Calculated properties

Calculations on CsAgO (I4/mmm) with DFT-PBEsol yield a shear modulus (Hill average) of 9.01 GPa, a Young's modulus (Hill average) of 24.07 GPa, an elastic constant C11 of 40.58 GPa, an elastic constant C12 of 17.12 GPa, an elastic constant C13 of 14.71 GPa and an elastic constant C33 of 46.47 GPa.
With DFT-r2SCAN, we obtain for the (100) facet of tetragonal Ga5P4Sb (I-4) (slab thickness = 8.8 Å) an electron affinity of 3.65 eV.
With PBEsol+SOC, we obtain for orthorhombic BCoCr (Fmmm) a net magnetic moment of 0.30 μB/atom.
With DFT-r2SCAN, we obtain for Cu4Si (I4/m) a lattice constant a of 5.629 Å, a lattice constant c of 3.647 Å, a density of 8.113 g/cm³, a mean distance to the nearest neighbour of 2.480 Å and a mean distance from Si to its 12 nearest neighbours of 2.533 Å. In the lab, Cu4Si (phase not stated) shows a density of 7.53 g/cm³.
Calculations on monoclinic neodymium dioxide (NdO2) (C2/m) with DFT-PBEsol yield a largest spin moment on one atom of 2.818 μB.
With DFT (LDA), we obtain for the (11-20) facet of rhombohedral BiCuS2 (R-3m) (slab thickness = 10.4 Å) an electron affinity of 4.50 eV.
Calculations on the neutral point defect Va_In (site 1 of 2) in monoclinic Ga2In3N8Sc3 (C2/m) (cell size N_atoms = 48) with N12 yield a net spin moment of the cell of 3 μB and a largest spin moment on one atom of 0.428 μB.
Calculations on a neutral Sb vacancy (site 2 of 6) in InAl5Sb6 (Pm) (24-atom cell, from the pure elements) with DFT-r2SCAN yield a formation energy of 3.37 eV.
With DD-RSH-CAM, we obtain for the point defect Sb_Te in tetragonal rubidium hexachlorotellurate (Rb2TeCl6) (I4/m) (substitution level 1/4) (remark: doubtful) a calculated widest gap near the Fermi level of 2.179 eV. When undoped Rb2TeCl6 (Fm-3m) is measured, the optical gap is 2.38 eV (300 K, diffuse reflectance).
With MACE-MPA-0 (machine-learned potential), we obtain for Zn substituting for Ag in Ag2GeSTe2 (Cm) (1 in 12) a substitution energy of -0.73 eV.
Calculations on the point defect Hf_Zr (site 1 of 2) in monoclinic C7Ta4Zr3 (C2/m) (substitution level 1/9) with vdW-DF3-opt2 yield a density of states within about 0.4 eV of the Fermi level of 0.274 states/eV per atom.
Calculations on the point defect In_W in monoclinic magnesium tungsten oxide (substitution level 1/4) with DFT-PBEsol yield a net spin moment of the cell of 3 μB and a largest spin moment on one atom of 0.650 μB.